Calculated properties

We ran revTPSS on a substitutional antimony impurity (Sb_P) in a sheet of P (doped with 5.56% antimony) and found that its calculated widest band gap in the vicinity of the Fermi level is 1.737 eV and its calculated E_LUMO − E_HOMO is 1.737 eV. We ran GGA-PBE on a neutral silver antisite on the barium site (Ag_Ba) in Ba₂NaAgCu₂O₄ (P1̄) (30-atom simulation cell) and found that its average nearest-neighbor outward relaxation at the defect site is 0.132 Å and its maximum displacement of a host atom from its unrelaxed position is 0.661 Å. When MgCd₂ZnTeSe₃ (P1) is calculated with PBE0@PBE, the calculated band gap is 2.65 eV. When a (001)-oriented surface of rock-salt InN (Fm3̄m) (thickness t = 7.0 Å) is calculated with revPBE (remark: doubtful: it includes the strain energy of another functional's geometry), the E_surf is 0.54 J m⁻². When a two-dimensional crystal of Ga₈Se₅Te₂S is calculated with GGA-PBEsol, the CBM depth below vacuum is 3.84 eV. When a (0001)-oriented surface of LiZn₃ (P6₃/mmc) (thickness t = 4.4 Å) is calculated with LDA (remark: doubtful: it includes the strain energy of another functional's geometry), the E_surf is 1.00 J m⁻². When Pb2BiSbS6 (C2/m) is calculated with r²SCAN, the calculated band gap is 0.00 eV. When a two-dimensional crystal of Sb₄SeTe₅ (P2/m) (3L) is calculated with r2SCAN+D3(BJ), the ionization potential (IP) is 4.79 eV. We ran SevenNet-0 (machine-learned potential) on NaLiTa₂O₆ (R3) and found that its G_H is 31.34 GPa, its Young's modulus (Voigt–Reuss–Hill average) is 81.76 GPa, its C11 is 179.7 GPa, its C12 is 87.81 GPa, its C13 is 22.64 GPa and its C33 is 80.83 GPa. We ran r²SCAN on tetragonal YBa₂Cu₃O₆ and found that its cell length a is 3.848 Å and its unit-cell parameter c is 11.92 Å. As measured, it has a = 3.85, c = 11.82 Å (tetragonal, 5 K). When Ag substituting for Ge in GeO2 (I41/amd) (1 in 10) is calculated with revPBE+D3(BJ), the calculated widest band gap in the vicinity of the Fermi level is 1.017 eV and the calculated E_LUMO − E_HOMO is 0.607 eV. As measured, undoped GeO2 (rutile, P42/mnm) has a band gap of 4.68 eV (10 K, optical absorption). We ran GGA-PBEsol on a neutral tantalum antisite on the tungsten site (Ta_W) in TaWC₂ (P6̄m2) (32-atom simulation cell) (remark: doubtful) and found that its density of states within about 0.4 eV of the Fermi energy is 0.399 states/eV per atom. When a neutral selenium vacancy (V_Se) (site 5 of 7) in Mo₄Se₇Te (P3m1) (vs. pure elements, 36 atoms/cell) is calculated with PBE+D3(BJ), the E_f is 3.08 eV. We ran LDA on NaLiTaNbO₆ (R3) and found that its volume per atom is 11.0 A^3/atom. We ran GGA-PBE on the (001) surface of KI (Fm-3m) (7.2 Å film) and found that its E_surf is 0.08 J m⁻². As measured, it has a surface energy of 0.139 J/m² ((001) face, extrapolated to 0 K, cleavage or contact angle). When a (010)-oriented surface of TaWSi₄ (Cmmm) (thickness t = 4.0 Å) is calculated with optB86b-vdW (remark: doubtful: it includes the strain energy of another functional's geometry), the E_surf is 2.49 J m⁻².